Simulation summary

| Formula | Symmetry | Case | Theory | Remark | Result | expt. |
|---|---|---|---|---|---|---|
| tetragonal GeS2 | I-42d | - | DFT (PBEsol) | - | calculated minimum direct energy gap 2.540 eV | - |
| rhombohedral KNbO3 | R3m | - | HSE06@PBE | - | calculated minimum direct energy gap 5.219 eV | - |
| Ruddlesden-Popper Sr2ZrO4 | - | - | DFT (PBEsol) | - | calculated minimum direct energy gap 3.261 eV | - |
| MgPbO2 | P4mm | at the lattice parameters of MgSnO2 | HSE06@PBE | - | calculated minimum direct energy gap 3.049 eV | - |
| Li7BiO6 | R3 | on the lattice of Li7TaO6 | RPBE | - | calculated minimum direct energy gap 2.326 eV | - |
| SrHfO3 | Amm2 | - | DFT (PBE) | - | calculated minimum direct energy gap 4.073 eV | SrHfO3 (Pnma): band gap = 6.1 eV (film, spectroscopic ellipsometry) |
| HfO2 | P42/nmc | - | GW (G0W0@PBE) | - | calculated minimum direct energy gap 6.449 eV | HfO2 (phase not stated): smallest direct gap = 5.9 eV |
| In4AlNP4 | R3m | on the lattice of Ga4AlNP4 | r2SCAN+rVV10 | doubtful: the gap is so narrow that the bands may be crossed or inverted | calculated minimum direct energy gap 0.096 eV | - |
| Cu2ZnO4 | I41/amd | - | DFT (PBE) | - | calculated minimum direct energy gap 0.533 eV | - |
| HfPbO4 | P-4m2 | - | GW (G0W0@PBE) | - | calculated minimum direct energy gap 0.865 eV | - |
| CaSeO4 | I41/a | on the lattice of CaMoO4 | HSE06@PBE | - | calculated minimum direct energy gap 5.539 eV | - |
| CuF2 | Pbca | +1% uniaxial strain along [100], other dimensions held | HSEsol | - | calculated minimum direct energy gap 4.819 eV; maximum local spin moment 0.806 Bohr magnetons | CuF2 (P21/c): ordered moment = 0.75 μB (for Cu, at 1.9 K, by neutron diffraction, on a powder) |
| Li3NbTe3S | R3m | - | DFT (PBEsol) | - | calculated minimum direct energy gap 1.988 eV | - |
| Pb2ZrTiO6 | I4mm | +0.75% (001) biaxial strain | PBEsol0 | - | calculated minimum direct energy gap 4.270 eV | - |
| anatase-type ZrO2 | - | - | AM05 | - | calculated minimum direct energy gap 4.104 eV | ZrO2 (monoclinic, P21/c): smallest direct gap = 5.3 eV (electron energy loss spectroscopy) |
| Li2TaNbO6 | R-3 | +1% [1-100] uniaxial strain | HSE06@PBE | - | calculated minimum direct energy gap 4.899 eV | - |
| InAl2P3 | Pmm2 | +3% uniaxial strain along [010], other dimensions held | DFT (r2SCAN) | - | calculated minimum direct energy gap 1.715 eV | - |
| CsInP2S6 | Imm2 | - | DFT (PBEsol) | - | calculated minimum direct energy gap 1.594 eV | - |
| ordered Sn0.25Si0.75O2 | Cmmm | - | GW (G0W0@PBE) | - | calculated minimum direct energy gap 5.768 eV | - |
| ordered Ga0.5Al0.5Sb | P3m1 | - | DFT (PBE) | - | calculated minimum direct energy gap 0.198 eV | - |
| hexagonal BN | - | -2% (0001) biaxial strain | HSE06@PBE | - | calculated minimum direct energy gap 5.013 eV | BN (hexagonal (layered), P63/mmc): smallest direct gap = 6.42 eV (film, 300 K, photocurrent excitation spectroscopy) |
| In2GeSiO7 | Cm | +1.5% (100) biaxial strain | HSE06@PBE | - | calculated minimum direct energy gap 3.824 eV | - |
| WMoSe4 | - | sheet | HSEsol | doubtful: the step to a band edge, which was taken from another method's bands, may not hold here | calculated minimum direct energy gap 0.349 eV | - |
| GeSnO4 | Pmn21 | - | WC | - | calculated minimum direct energy gap 0.957 eV | - |
| ordered Hf0.5Ti0.5O2 | C2/m | +1.5% [010] uniaxial strain | DFT (PBE) | - | calculated minimum direct energy gap 2.880 eV | - |
| HfZrTi2O8 | C222 | -1.6% [001] uniaxial strain | DFT (PBEsol) | - | calculated minimum direct energy gap 2.276 eV | - |
| ordered AlP0.25As0.75 | P-4m2 | - | PBE+D3(BJ) | - | calculated minimum direct energy gap 1.515 eV | - |
| HfZrO4 | Cmmm | -1.5% biaxial strain in the (001) plane | PBE0@PBE | - | calculated minimum direct energy gap 6.513 eV | - |
| ordered Zr0.5Hf0.5S2 | P-4m2 | - | HSE06@PBE | - | calculated minimum direct energy gap 1.872 eV | - |
| K2GeF6 | P-3m1 | - | DFT (LDA) | - | calculated minimum direct energy gap 6.194 eV | - |
| ordered Cs0.5Rb0.5Br | P4/mmm | at the lattice parameters of CsRbCl2 | rSCAN | - | calculated minimum direct energy gap 5.110 eV | - |
| MgZn2O3 | I-4m2 | - | PBE+D3(BJ) | - | calculated minimum direct energy gap 1.502 eV | MgZn2O3 (alloy, P63mc): band gap = 3.99 eV (film, optical transmission) |